Formula	Space group	System	measured	Theory	Remark	Top optical phonon [cm⁻¹]
LiPbAs	#131	-	-	DFT-PBE	without LO-TO splitting	519
GaAl2P2As	#44	[001], [100] shear strain component = +1.5%	-	DFT-PBE	without LO-TO splitting	428
cubic CsPbBr3	Pm-3m	+3% uniaxial strain along [110], other dimensions held	-	PET-OMAD-S (machine-learned potential)	without LO-TO splitting	93
In5PSb4	R3m	-	-	PET-OMat-S (machine-learned potential)	without LO-TO splitting	281
Ga4PAs3	Amm2	-1.5% biaxial strain in the (001) plane	-	GFN1-xTB (tight binding)	without LO-TO splitting	300
NiCu2Al	#10	-	-	DFT-PBEsol	without LO-TO splitting	333
AgSbHf2O6	#146	-	-	CHGNet 0.3.0 (machine-learned potential)	without LO-TO splitting	651
HfCrNbN3	#107	-	-	PET-OMat-S (machine-learned potential)	without LO-TO splitting	690
InGa3S4	#156	-	-	PBE+D3(BJ)	without LO-TO splitting	356
rhombohedral CsGeCl3	R3m	+1.5% uniaxial strain along [1-100], other dimensions held	unstrained CsGeCl3 (R3m): highest zone-centre phonon = 237 cm⁻¹ (powder, unpolarised Raman)	DFT-PBE	without LO-TO splitting	231
AuCu3Ge4	#10	-	-	PET-OMAD-S (machine-learned potential)	without LO-TO splitting	275
MgAl	#166	-1% strain applied along the [1-100] axis	-	MEAM (force field)	without LO-TO splitting	293
Y2CO	#166	-	-	MACE-MPA-0 (machine-learned potential)	without LO-TO splitting	511
Pb3Ti2SnO9	#123	-	-	MACE-MPA-0 (machine-learned potential)	without LO-TO splitting	743
NbSe2 (niobium(IV) selenide)	-	atomically thin sheet, under an in-plane biaxial strain of -1.2%	-	DFT-PBE	without LO-TO splitting	293
Br2Cl3F3	Cm	-	-	PBE+D3(BJ)	without LO-TO splitting	528
Zr2Fe	#140	+1.5% strain applied along the [100] axis	-	DFT-r2SCAN	without LO-TO splitting	252
Sb2Te3	R-3m	+4.5% uniaxial strain along [11-20], other dimensions held	unstrained Sb2Te3 (rhombohedral layered tetradymite type, R-3m): highest zone-centre phonon = 165.3 cm⁻¹ (single crystal, 300 K, Raman spectroscopy)	PET-OMat-S+D3(BJ) (machine-learned potential)	without LO-TO splitting	158
alpha-titanium	-	-	-	DFT-PBEsol	without LO-TO splitting	193
WZrS2Te2	P-6m2	-	-	optB88-vdW	without LO-TO splitting	390
LiCuAl2	Fm-3m	-	-	DFT-PBEsol	without LO-TO splitting	430
zinc-blende cadmium(II) sulfide	-	+1.5% strain applied along the [111] axis	CdS (F-43m): highest zone-centre phonon = 246 cm⁻¹ (film, 4.1 nm, 100 K, in situ resonant Raman)	revPBE+D3	without LO-TO splitting	248
Cu3CTe	#38	-	-	PET-OMat-S (machine-learned potential)	doubtful; without LO-TO splitting	580
LaCuOSe (lanthanum copper oxyselenide)	#129	-	-	DFT-PBEsol	without LO-TO splitting	437